## Sr2MgTeO6 (space group C2/m)
HSE06+BSE results
ground-state direct-exciton binding energy: 0.751 eV
refractive index at 589 nm including excitonic effects: 1.936

## Mn3BiI3 (space group Pm)
PBEsol+DMFT results
remark: not the ground state
calculated band gap: 0.76 eV

## YSeCl (space group F-43m)
PBEsol results
remark: without LO-TO splitting
highest phonon wavenumber at q = 0 (without LO–TO splitting): 185 cm-1

## RbLiCaSe2 (space group I-4m2)
TASK results
hole eff. mass (directional harmonic avg.): 1.927 m₀

## HfPd (space group P4/nmm)
PET-OMat-S (machine-learned potential) results
remark: without LO-TO splitting
highest phonon wavenumber at q = 0 (without LO–TO splitting): 146 cm-1

## Ba3Sr3AsP2Br3 (space group Cm)
optB88-vdW results
remark: doubtful: it includes the strain energy of another functional's geometry
heat of formation: -1.81 eV atom⁻¹

## MgTiIrRh (space group F-43m)
r2SCAN results
remark: doubtful
electron-phonon coupling constant λ: 0.028
electronic MFP λe (T = 300 K): 78.97 nm

## MgYPdRh (space group F-43m)
LDA results
lowest zone-center optical phonon frequency (negative if imaginary): 119.4 cm-1

## Cs2TiSe3 (space group Cmcm)
PBEsol results
lowest zone-center optical phonon frequency (negative if imaginary): 32.21 cm-1

## TiNi2Si2 (space group I4/mmm), P = 10 GPa
HSE06 results
remark: without LO-TO splitting
highest phonon wavenumber at q = 0 (without LO–TO splitting): 605 cm-1

## ordered PtSi0.75Ge1.25 (space group P-43m)
TPSS results
heat of formation: -0.29 eV atom⁻¹

## CsAgSeF6 (space group P312)
r2SCAN results
heat of formation: -1.91 eV atom⁻¹

## CaAlAg4 (space group F-43m)
rSCAN results
electronic DOS in a window of about ±0.2 eV centered on the Fermi energy: 0.421 states/eV per atom

## Fr5CuO2Te (space group P4/mmm), -3% biaxial strain in (110), no Poisson relaxation
HSE06 results
calculated smallest direct gap: 1.579 eV

## Mg2SSe (space group P-4m2)
r2SCAN results
ΔE relative to R-3m: 4.58 meV per atom

## ordered In0.5Al0.5Se (space group C2/c)
PET-MAD-S 1.6 (machine-learned potential) results
remark: without LO-TO splitting
highest phonon wavenumber at q = 0 (without LO–TO splitting): 426 cm-1

## PtSi (space group Pm-3m)
PBEsol results
atomic volume: 14.2 Å³/atom
lab value: PtSi (Pnma): volume = 14.79 Å³/atom (diffraction)

## ScAl3Ga2N6 (space group P3m1)
MACE-MPA-0+D3(BJ) (machine-learned potential) results
elastic stiffness constant C44: 49.79 GPa
ν_VRH: 0.308
longitudinal sound velocity vl (polycrystalline): 8.018 km s⁻¹
vt (polycrystal): 4.225 km s⁻¹
elastic Debye temperature θD: 625.5 K

## SrCaRu4P4 (space group Cmmm)
PBEsol results
bulk modulus K: 93 GPa

## RbCdBiI6 (space group P312), P = 1.5 GPa
PBEsol results
mean high-frequency relative permittivity: 5.099
zero-frequency electronic refractive index (directional average): 2.258
birefringence Δn (ne − no): -0.168

## Nb3Co2Cu (space group P-3m1), +2% uniaxial strain along [11-20]
AM05 results
electronic DOS in a window of about ±0.2 eV centered on the Fermi energy: 0.877 states/eV per atom
energy relative to the unstrained structure: 3.466 meV per atom
stress along the uniaxial loading direction (positive for tension): 4.011 GPa

## Mn2FeCoNi8 (space group Fmmm)
r2SCAN results
remark: not the ground state
net magnetization: 1.43 Bohr magnetons per atom

## VPtGa (space group F-43m)
PBEsol results
atomic volume: 16.4 Å³/atom

## GeZr3C3Sn (space group Pmm2)
HSE06 results
calculated band gap: 0.00 eV

## WSe3 (space group Pm-3m)
SOGGA11 results
remark: without LO-TO splitting
highest phonon wavenumber at q = 0 (without LO–TO splitting): 219 cm-1

## Ta2NbSnS8 (space group Pmm2), with the lattice vectors of Ta2NbVS8
rVV10 results
electronic DOS in a window of about ±0.4 eV centered on the Fermi energy: 0.523 states/eV per atom

## K2CdSnBr6 (space group R3)
PBEsol results
bulk modulus K: 24 GPa

## tungsten diarsenide (space group C2/m), +1.2% isotropic strain within the (010) plane
r2SCAN results
longest center-to-vertex distance in the As coordination polyhedron: 2.978 Å
lattice strain Δd/d0 of the (010) planes: -0.836 %

## LiNbO3-type magnesium titanate
LDA results
remark: doubtful
effective mass of electrons: 1.74 m₀

## Tl3BiTe4 (space group I4/mmm)
HSE06 results
heat of formation: -0.21 eV atom⁻¹

## europium oxyfluoride (space group R-3m)
HISS results
remark: doubtful
calculated band gap: 4.84 eV

## Sc2RuNi (space group Fm-3m)
WC results
bulk modulus K: 140 GPa